Computed values

formula & symmetry & case & functional & result & observed \\
\hline
trigonal CV2 & P-3m1 & -1.2% uniaxial strain along [0001] & PBEsol & electronic DOS in a window of about ±0.2 eV centered on the Fermi energy 0.562 states/eV per atom; average Fermi velocity 2.195 10⁵ m/s; E_strained − E_unstrained 2.184 meV per atom; uniaxial stress (tension positive) -5.349 GPa & - \\
Co5RhPt2 & P3m1 & - & r2SCAN & electronic DOS in a window of about ±0.2 eV centered on the Fermi energy 0.787 states/eV per atom; spin polarization ratio near the Fermi energy -56.09 % & - \\
trigonal ZrTaNb & P3m1 & - & sX-LDA & electronic DOS in a window of about ±0.2 eV centered on the Fermi energy 1.161 states/eV per atom; average Fermi velocity 3.423 10⁵ m/s & - \\
cubic PuPt & Pm-3m & - & LDA (VWN) & electronic DOS in a window of about ±0.2 eV centered on the Fermi energy 3.749 states/eV per atom; average Fermi velocity 1.420 10⁵ m/s; spin polarization ratio near the Fermi energy 88.21 %; maximum local spin moment 4.827 μB & - \\
monoclinic Ti2WAl2 & C2/m & at 15 GPa & r²SCAN+SOC & electronic DOS in a window of about ±0.2 eV centered on the Fermi energy 0.615 states/eV per atom & - \\
tetragonal ScPt2Zn & P4/mmm & - & PBEsol & electronic DOS in a window of about ±0.2 eV centered on the Fermi energy 0.277 states/eV per atom; G_H 51.66 GPa; Hill-averaged Young's modulus 140.9 GPa; elastic stiffness c11 201.3 GPa; elastic stiffness c12 178.9 GPa; elastic stiffness c13 115.8 GPa & - \\
orthorhombic Co3Pt2PdNi2 & Pmmm & - & rSCAN & electronic DOS in a window of about ±0.2 eV centered on the Fermi energy 0.819 states/eV per atom; spin polarization ratio near the Fermi energy -63.50 %; maximum local spin moment 2.125 μB & - \\
Pd2AgCu2In & P-6m2 & at 8 GPa & MS1 & electronic DOS in a window of about ±0.2 eV centered on the Fermi energy 0.350 states/eV per atom & - \\
tetragonal HfZr4N5 & I4/mmm & +0.75% biaxial strain in the (110) plane & PBEsol & electronic DOS in a window of about ±0.2 eV centered on the Fermi energy 0.325 states/eV per atom; E_strained − E_unstrained 2.498 meV per atom; ⟨σ_∥⟩ (tension positive) 4.750 GPa & - \\
SbGaN2 & R-3m & - & PBEsol & electronic DOS in a window of about ±0.2 eV centered on the Fermi energy 0.172 states/eV per atom; average Fermi velocity 4.874 10⁵ m/s & - \\
orthorhombic MgZr4N5 & Immm & +3% biaxial strain in the (001) plane & AM05 & electronic DOS in a window of about ±0.2 eV centered on the Fermi energy 0.263 states/eV per atom & - \\
C1b NiMnSb & - & - & PBEsol & electronic DOS in a window of about ±0.2 eV centered on the Fermi energy 0.245 states/eV per atom; average Fermi velocity 8.151 10⁵ m/s; spin polarization ratio near the Fermi energy 93.94 %; maximum local spin moment 3.614 μB & ordered moment 3.85 μB (for Mn, XMCD sum rules) \\
cubic FeCo7 & Fm-3m & - & rMS-RPBEl & electronic DOS in a window of about ±0.2 eV centered on the Fermi energy 0.567 states/eV per atom; spin polarization ratio near the Fermi energy -56.98 %; maximum local spin moment 2.784 μB & - \\
SrAlBi2 & P4/mmm & - & PBEsol & electronic DOS in a window of about ±0.2 eV centered on the Fermi energy 0.405 states/eV per atom; average Fermi velocity 8.434 10⁵ m/s; G_H 18.84 GPa; Hill-averaged Young's modulus 49.56 GPa; elastic stiffness c11 66.41 GPa; elastic stiffness c12 41.82 GPa & - \\
BaYMn2O6 & P4/mmm & - & HSE06 & electronic DOS in a window of about ±0.2 eV centered on the Fermi energy 0.084 states/eV per atom; spin polarization ratio near the Fermi energy 100 %; maximum local spin moment 3.039 μB & - \\
orthorhombic Ta2Zn & Fmmm & - & WC & electronic DOS in a window of about ±0.2 eV centered on the Fermi energy 0.802 states/eV per atom; average Fermi velocity 4.440 10⁵ m/s & - \\